First-principles data

DFT-PBEsol run on Sr2IrCd (Cm), +1.5% biaxial strain in the (001) plane (remark: without LO-TO splitting) finished: highest optical phonon frequency at Γ = 169 cm^-1
SevenNet-0 (machine-learned potential) run on IrTi3Zr2 (R-3m) (remark: without LO-TO splitting) finished: highest optical phonon frequency at Γ = 239 cm^-1
SevenNet-0 (machine-learned potential) run on Hf3C2N (P-3m1), shear strain of +5.4% between the [0001] and [1-100] directions (remark: without LO-TO splitting) finished: highest optical phonon frequency at Γ = 620 cm^-1
BEEF-vdW run on CdI2-type SiS2 (P-3m1), -1.5% biaxial strain in the (0001) plane (remark: without LO-TO splitting) finished: highest optical phonon frequency at Γ = 581 cm^-1 [experimental value: unstrained SiS2 (bulk chain structure of edge-sharing tetrahedra, Ibam): highest zone-centre phonon 630 cm⁻¹ (Raman)]
PET-MAD-S 1.6 (machine-learned potential) run on NbVN2 (P-6) (remark: without LO-TO splitting) finished: highest optical phonon frequency at Γ = 700 cm^-1
SevenNet-0 (machine-learned potential) run on Ti4RhCu3 (P4mm) (remark: without LO-TO splitting) finished: highest optical phonon frequency at Γ = 239 cm^-1
DFT-PBEsol run on PbRhF6 (R-3) (remark: without LO-TO splitting) finished: highest optical phonon frequency at Γ = 557 cm^-1
DFT (r2SCAN) run on Pb3SnSe4 (R-3m) (remark: without LO-TO splitting) finished: highest optical phonon frequency at Γ = 156 cm^-1
rigid-ion Morse (force field) run on SrZnO2 (R-3m) (remark: doubtful: it relaxed to a cell whose proportions differ from the given one's by over 8%; without LO-TO splitting) finished: highest optical phonon frequency at Γ = 792 cm^-1
DFT-PBEsol run on In5PAs2Sb2 (Imm2) (remark: without LO-TO splitting) finished: highest optical phonon frequency at Γ = 305 cm^-1
DFT-PBEsol run on PbRb2Sb2 (Ibam), at the lattice parameters of Cs2PbSb2 (remark: without LO-TO splitting) finished: highest optical phonon frequency at Γ = 143 cm^-1
DFT (r2SCAN) run on ordered Mg0.5Zn0.5Se (Pmma) (remark: without LO-TO splitting) finished: highest optical phonon frequency at Γ = 320 cm^-1
SevenNet-0 (machine-learned potential) run on AgTi2B2 (Cmmm) (remark: without LO-TO splitting) finished: highest optical phonon frequency at Γ = 736 cm^-1
GFN1-xTB (tight binding) run on ordered In0.75Ga0.25N (P-43m) (remark: without LO-TO splitting) finished: highest optical phonon frequency at Γ = 443 cm^-1
hybrid DFT (HSE06) run on Li2CaSiSTe3 (Cm) (remark: without LO-TO splitting) finished: highest optical phonon frequency at Γ = 507 cm^-1
hybrid DFT (HSE06) run on SnIn2TeO8 (Cmmm), under 2 GPa (remark: without LO-TO splitting) finished: highest optical phonon frequency at Γ = 789 cm^-1
Stillinger-Weber (force field) run on ZnHg3S2Te2 (Pmm2) (remark: without LO-TO splitting) finished: highest optical phonon frequency at Γ = 409 cm^-1
PET-OMat-S (machine-learned potential) run on L12 MnNi3 (Pm-3m), +1% uniaxial strain along [110] (remark: without LO-TO splitting) finished: highest optical phonon frequency at Γ = 286 cm^-1
rev-vdW-DF2 run on 3R-MoSe2, uniaxially strained by +0.75% along [11-20] (remark: without LO-TO splitting) finished: highest optical phonon frequency at Γ = 341 cm^-1 [experimental value: MoSe2 (bilayer, P63/mmc): highest zone-centre phonon 354 cm⁻¹ (few layers, 2 layers, 4 K, near-resonant Raman)]
DFT (LDA) run on InAlY2Br8 (P-1) (remark: without LO-TO splitting) finished: highest optical phonon frequency at Γ = 221 cm^-1
DFT-PBEsol run on ZnBaAsF (P4/nmm) (remark: without LO-TO splitting) finished: highest optical phonon frequency at Γ = 272 cm^-1
hybrid DFT (HSE06) run on ZrZn2N2 (P-3m1) (remark: without LO-TO splitting) finished: highest optical phonon frequency at Γ = 584 cm^-1
DFT-PBEsol run on ZnSiN2 (R-3m) (remark: without LO-TO splitting) finished: highest optical phonon frequency at Γ = 723 cm^-1
vdW-DF-cx run on GaAgTe2 (R3m) (remark: without LO-TO splitting) finished: highest optical phonon frequency at Γ = 212 cm^-1